r²SCAN predicts that Th2AlON3 in I4mm has a mean atomic volume of 13.1 A^3/atom. r2SCAN+U+rVV10 gives VSn3O5 in P1 a mean atomic volume of 16.4 A^3/atom. r²SCAN gives Nb3N4 in Cmcm (no spin) a mean atomic volume of 11.5 A^3/atom. r2SCAN+U predicts that CuPdO2 in P42/mmc has a mean atomic volume of 11.7 A^3/atom. r²SCAN gives LuSc3O6 in R-3m a mean atomic volume of 12.0 A^3/atom. r2SCAN+rVV10 gives CdCs2Se3 in Cc a mean atomic volume of 38.0 A^3/atom. r²SCAN gives Al5C4 in R3m (non-spin-polarized) a mean atomic volume of 11.7 A^3/atom. r²SCAN predicts that FeTa3N6 in Pna21 has a mean atomic volume of 11.7 A^3/atom. HSEsol gives CdBaAs2 in Imm2 a mean atomic volume of 26.5 A^3/atom. r2SCAN+rVV10 gives OsTh3H4O4 in P4/mmm a mean atomic volume of 11.9 A^3/atom. r²SCAN predicts that WBeN2 in Pnnm has a mean atomic volume of 8.9 A^3/atom. r²SCAN predicts that Cu2NiZr in P2_1/c has a mean atomic volume of 13.8 A^3/atom. r²SCAN predicts that GeTaN3 in R-3 has a mean atomic volume of 10.6 A^3/atom. r2SCAN+rVV10 predicts that BiAl2Rh2 in Pmma has a mean atomic volume of 17.0 A^3/atom. r2SCAN+rVV10 predicts that GeSb2Se7 in R-3m has a mean atomic volume of 23.9 A^3/atom. r2SCAN+rVV10 gives Pt2CoTe4 in P3m1 (non-spin-polarized) a mean atomic volume of 22.9 A^3/atom. r2SCAN+U+rVV10 predicts that orthorhombic molybdenum hexafluoride has a mean atomic volume of 13.4 A^3/atom. Experimentally, MoF6 (Pnma) has a volume of 14.21 Å³/atom (diffraction). r²SCAN gives GaZr2MoN5 in P1 a mean atomic volume of 12.3 A^3/atom. r²SCAN predicts that PtBa2SiO6 in Pnma has a mean atomic volume of 15.2 A^3/atom. r2SCAN+rVV10 gives Ag3ScSb2 in P-3m1 a mean atomic volume of 21.2 A^3/atom. r2SCAN+rVV10 gives HgAl2O4 in P21/c a mean atomic volume of 11.3 A^3/atom. r²SCAN predicts that Nb7Sb8Te6 in Im-3m has a mean atomic volume of 23.4 A^3/atom. r2SCAN+U gives Al2MnCaO6 in P2_1 a mean atomic volume of 9.8 A^3/atom. r²SCAN predicts that IrGa2O5 in P-1 has a mean atomic volume of 11.3 A^3/atom.